Q: What does PBEsol give for PbSe2 (space group I4/mcm, #140)?
A: The volume is 26 Å³ per atom.

Task: estimate the r2SCAN+rVV10 result for HfZr4S3Se7 (space group P3m1).
Answer: volume 25 Å³ per atom

Q: What does r2SCAN give for Mg2ScZrAu2In2 (space group P-4m2)?
A: The volume is 20 Å³ per atom.

Q: What does PET-MAD-S 1.6 (machine-learned potential) give for ordered SrSe0.5Te0.5 (space group P4/mmm, #123)?
A: The volume is 34 Å³ per atom.

Task: estimate the vdW-DF2 result for RuNiSi2 (space group P4mm, #99).
Answer: volume 14 Å³ per atom

Task: estimate the MACE-MPA-0 (machine-learned potential) result for ZrPtNi4 (space group F-43m, #216) (pressure: 2.5 GPa).
Answer: volume 13 Å³ per atom

Task: estimate the PBEsol result for BiAuOSe (space group Cmme, #67).
Answer: volume 19 Å³ per atom

Measurements on Cu (Fm-3m) find a volume of 11.79 Å³/atom (293 K, diffraction).
Task: estimate the CHGNet 0.3.0 (machine-learned potential) result for Cu (space group R-3m, #166).
Answer: volume 12 Å³ per atom

Task: estimate the r2SCAN result for HfZr3CN3 (space group Pmm2).
Answer: volume 12 Å³ per atom

Task: estimate the LDA result for epsilon-InSe.
Answer: volume 28 Å³ per atom

Q: What does r2SCAN give for BaRh2GaAs (space group I4mm) (+1% biaxial strain in the (100) plane)?
A: The volume is 22 Å³ per atom.

Task: estimate the rigid-ion Morse (force field) result for ordered Sr0.5Ca0.5O (space group I4_1/amd, #141).
Answer: volume 15 Å³ per atom

Q: What does r2SCAN give for Li2BaHfO4 (space group I-42m, #121)?
A: The volume is 14 Å³ per atom.

Task: estimate the HSE06 result for FePb2 (space group P4_2/mnm, #136) (remark: not the ground state).
Answer: volume 28 Å³ per atom

Task: estimate the PBEsol result for SrCaNBr (space group P2/m, #10).
Answer: volume 22 Å³ per atom

Experiment gives unstrained GeO2 (P42/mnm) a volume of 9.23 Å³/atom (diffraction).
Task: estimate the SG4 result for rutile GeO2 (space group P4_2/mnm, #136) (under uniaxial strain of -2% in the [001] direction).
Answer: volume 9 Å³ per atom